Computed values

When Cu3AgCd2Ge2S2Te6 in P1 is calculated with r²SCAN, the average volume per atom is 27 Å³ per atom. We ran EAM (force field) on Zr2Co2Al in Immm and found that its average volume per atom is 17 Å³ per atom. We ran HSE on Nb3Mo2CrC4N2 in C2/m, No. 12 (remark: not the ground state; doubtful) and found that its average volume per atom is 10 Å³ per atom. We ran PET-OMat-S (machine-learned potential) on HfPt5Pb2 in I4/mmm, No. 139 and found that its average volume per atom is 19 Å³ per atom. We ran r²SCAN on Co2PtNi2 in R-3m, No. 166 and found that its average volume per atom is 12 Å³ per atom. As measured, BaAuSn3 (I4mm) has a volume of 27.75 Å³/atom (293 K, diffraction). When BaAuSn3 in I4mm is calculated with GGA-PBEsol, the average volume per atom is 28 Å³ per atom. We ran MS0 on K2SBr3Cl3 in Fmm2, No. 42 and found that its average volume per atom is 29 Å³ per atom. Experiment gives NbPt2 (Immm) a volume of 15.60 Å³/atom (diffraction). When NbPt2 in Immm, No. 71 is calculated with r²SCAN, the average volume per atom is 16 Å³ per atom.